tetragonal NbNiSi2 in P4/nmm was studied in HSE12s (remark: doubtful; without LO-TO splitting), where its highest zone-center phonon equals 392 cm-1.
tetragonal BaGa4 in I4/mmm was studied in DFT (LDA), where its volume equals 21.3 Å³/atom. In experiments on BaGa4 (I4/mmm), the volume is 22.48 Å³/atom (diffraction).
InGaAl2N4 in I-42m (-2.4% biaxial strain in the (001) plane) was studied in HSE03, where its calculated smallest direct gap equals 2.982 eV.
rhombohedral ordered ZnS0.4Se0.4Te0.2 in R3m was studied in DFT-r2SCAN, where its volume equals 22.5 Å³/atom.
Within PET-OMAD-S (machine-learned potential), NbTi2C2 in R-3m (remark: doubtful: the cell is unstable against strain in DFT) is found to have an elastic constant C44 of 55.58 GPa, a Poisson's ratio (Hill average) of 0.277, a longitudinal speed of sound in a polycrystal of 7.105 km/s, a transverse speed of sound in a polycrystal of 3.946 km/s and an elastic Debye temperature of 568.6 K.
tetragonal KGaSe2 in I-42d was studied in DFT-HSE06, where its calculated smallest direct gap equals 2.787 eV and its hole mass (harmonic mean over directions) equals 0.627 m_e.
Within DFT-PBEsol, stannite copper zinc tin selenide (remark: without LO-TO splitting) is found to have a highest zone-center phonon of 223 cm-1. When Cu2ZnSnSe4 (I-4) is measured, the highest zone-centre phonon is 236 cm⁻¹ (powder, Raman).
Within HSEsol, cubic ZnY3N in Pm-3m is found to have a volume of 21.2 Å³/atom.